| Formula | Symmetry | System | Method | Remark | Electron affinity χ [eV] | experimental value |
|---|---|---|---|---|---|---|
| SnSiS2Se2 | - | two-dimensional crystal | HSE06@PBE | doubtful | 5.73 | - |
| In5P2As2Sb | #44 | (100)-oriented surface, 6.6 Å film | GGA-PBE | - | 4.38 | - |
| K3Cl2Br | Immm | (001) surface, 6.9 Å film | PBE0@PBE | - | 1.00 | - |
| GeS2 | P42/nmc | sheet, 4 layers | PBE+D2 | - | 4.50 | - |
| gallium aluminum phosphide (Ga3Al2P5) | #160 | (11-20)-oriented surface, 3.9 Å film | revPBE | - | 3.44 | - |
| tetragonal ZrO2 | - | (100)-oriented surface, 7.2 Å film | GGA-PBE | - | 2.34 | ZrO2 (phase not stated): electron affinity = 2.07 eV |
| CuIn2PS2 | #119 | (100)-oriented surface, 8.0 Å film | HSE06 | - | 4.34 | - |
| BAlAsSb | #160 | (11-20)-oriented surface, 3.9 Å film | GGA-PBEsol | - | 4.09 | - |
| wurtzite MgTe | - | (10-10)-oriented surface, 15.8 Å film | PBE+D3(BJ) | - | 3.22 | - |
| InGaSbAs | #160 | (11-20)-oriented surface, 4.3 Å film | GGA-PBEsol | - | 3.77 | - |
| ZrPt3SeS7 | - | two-dimensional crystal | HSE06@PBE | doubtful | 4.90 | - |
| InNbP2Br2 | #6 | two-dimensional crystal, 1 layer | LDA | - | 5.68 | - |
| NaCl-type NaBr | - | (110)-oriented surface, 12.5 Å film | r²SCAN | - | 1.78 | NaBr (Fm-3m): electron affinity = 0.4 eV (experimental parameter quoted from the review by Poole et al.) |
| zinc indium aluminum oxide (ZnInAlO4) | #160 | (11-20)-oriented surface, 8.2 Å film | GGA-PBE | - | 4.40 | - |
| tin sulfide (SnS) | #62 | (110)-oriented surface, 7.5 Å film | HSE06@PBE | - | 3.94 | SnS (Pnma): electron affinity = 3.65 eV (single crystal, 300 K, XPS and IPES) |
| tin oxide (SnO2) | #87 | (100)-oriented surface, 10.8 Å film | GGA-PBE | - | 6.55 | SnO2 (P42/mnm): electron affinity = 4.8 eV |
| Ruddlesden–Popper KLaTiO4 | - | (100)-oriented surface, 9.5 Å film | GGA-PBEsol | - | 1.98 | - |
| 3R-WS2 | R3m | sheet, 3 layers | rev-vdW-DF2 | doubtful | 4.04 | - |
| Ga2AlAsSb2 | Imm2 | (100) surface, 8.5 Å film | LAK | - | 3.95 | - |
| In3PSb2 | #44 | (010)-oriented surface, 6.7 Å film | GGA-PBE | - | 4.45 | - |
| magnesium zinc oxide (MgZnO2) | #123 | (110)-oriented surface, 6.4 Å film | LDA | - | 3.54 | - |
| lithium hydride (LiH) | #225 | (110)-oriented surface, 11.4 Å film | GGA-PBE | - | 1.30 | - |
| lutetium tantalum oxide (LuTaO4) | #7 | (010)-oriented surface, 10.1 Å film | revPBE | - | 3.25 | - |
| tungsten molybdenum sulfide (W3MoS8) | #8 | two-dimensional crystal, 2 layers | PBE+D3(BJ) | doubtful | 3.93 | - |